## ordered ZnTe0.5Se0.25S0.25 in P-42m, No. 111
PBEsol results
density: 5.378 g/cm³
mean distance to the nearest neighbour: 2.443 Å
lattice constant a: 5.797 Å
lattice constant c: 5.769 Å
mean distance from Te to its 4 nearest neighbours: 2.593 Å
mean distance from S to its 4 nearest neighbours: 2.377 Å

## ordered Rb0.5K0.5AlF4 in Cmmm, No. 65, neutral missing fluorine atom (v_F) (site 3 of 3), 24-atom cell, chemical potentials of the pure elements
SevenNet-0 (machine-learned potential) results
formation energy: 5.4 eV

## AlGa2B3N6 (010) in Cm, No. 8, thickness t = 12.9 Å
LDA results
remark: doubtful: it includes the strain energy of another functional's geometry
surface energy: 0.5 J/m²

## AlIn in R-3m
PBEsol results
remark: doubtful: the k-mesh, or the interpolation on it, may be too coarse
density of states within about 0.4 eV of the Fermi level: 0.348 states/eV per atom

## α-GeSe in Pnma, sheet, 4 layers
r2SCAN results
electron affinity: 3.7 eV
measured: GeSe (Pnma): electron affinity 4.27 eV (ionisation energy less the band gap)

## indium nitride (InN) in F-43m, No. 216, (110) facet, thickness t = 10.6 Å
PBE results
calculated band gap: 0.4 eV
measured: bulk InN (zincblende, F-43m): band gap 0.61 eV (direct)

## Mn2HgS3 in Imm2, No. 44
PBE results
magnetic moment: 1.7 μB per atom

## FeB-type zirconium monosilicide
PBEsol results
formation energy: -1.0 eV per atom
measured: formation enthalpy -37 kcal/mol (FeB type, 298 K)

## ordered Sn0.75Ge0.25O2 in P2/m, No. 10, neutral germanium antisite on the tin site (Ge_Sn) (site 2 of 2), 24-atom supercell
PBEsol results
calculated widest gap near the Fermi level: 0.621 eV
calculated gap between filled and empty levels: 0.621 eV

## BaSrZnWO6 in F-43m
LDA (VWN) results
remark: doubtful: it includes the strain energy of another functional's geometry
energy of mixing from Ba2ZnWO6 and Sr2ZnWO6 in the Fm-3m structure: 5.352 meV/atom

## CuAu-type NiPt
PBEsol results
volume: 13 Å³ per atom

## ordered ScAuSn0.5Ge0.5 in P-4m2, No. 115
r2SCAN results
density: 8.744 g/cm³
mean distance to the nearest neighbour: 2.740 Å
mean distance from Sn to its 4 nearest neighbours: 2.786 Å
mean distance from Ge to its 4 nearest neighbours: 2.717 Å

## tetragonal LiH2N, neutral missing lithium atom (v_Li) (4-fold site), 32-atom supercell
HSE06 results
calculated widest gap near the Fermi level: 3.962 eV
calculated gap between filled and empty levels: 0.000 eV
net spin moment of the cell: 1 μB
largest spin moment on one atom: 0.176 μB

## ordered W0.5Mo0.5O3 in Pm, No. 6, neutral missing oxygen atom (v_O) (site 6 of 6), 32-atom supercell
rVV10 results
calculated widest gap near the Fermi level: 0.792 eV
calculated gap between filled and empty levels: 0.000 eV

## ordered Zr0.5Ti0.5B2 in Immm, No. 71
WC results
density of states within about 0.4 eV of the Fermi level: 0.123 states/eV per atom

## HfWC, (11-20) film, about 8 Å thick, with Ta for the outermost Hf
LDA results
density of states within about 0.2 eV of the Fermi level: 0.598 states/eV per atom

## ordered Cd0.5Hg0.5S0.5Te0.5 in P3m1, No. 156, substitutional chlorine impurity at the sulfur site (Cl_S) (next to 1 Cd and 3 Hg), substituted fraction x = 1/8
PBEsol results
calculated gap between filled and empty levels: 0.000 eV

## tantalum disilicide (TaSi2), (0001) thin film, thickness ≈ 11 Å, Mo substituted for the outermost Ta
r²SCAN+SOC results
work function: 4.4 eV

## BaRh2AsP in I4mm, neutral Ba vacancy, 25-atom cell, from the pure elements
PBEsol results
formation energy: 2.5 eV

## ordered LiBr0.5Cl0.5 in Imma, No. 74, substitutional sulfur impurity at the bromine site (S_Br) (site 1 of 2), substituted fraction x = 1/8
PBEsol results
net spin moment of the cell: 1 μB
largest spin moment on one atom: 0.384 μB

## ordered Sr0.375Ca0.625 in I4/mmm, No. 139
SevenNet-l3i5 (machine-learned potential) results
bulk modulus: 14 GPa

## Ti2SiGe in Pmmm, neutral Si vacancy, 32-atom cell
PBEsol results
mean outward shift of the defect site's first shell of neighbours: -0.019 Å
largest shift of a host atom: 0.098 Å

## C15 CaAl2 in Fd-3m, Ga substituting for Al, 1 in 16
PBEsol results
substitution energy: -0.2 eV

## NbMoS4 in P-6m2, No. 187
r2SCAN results
density of states within about 0.4 eV of the Fermi level: 0.353 states/eV per atom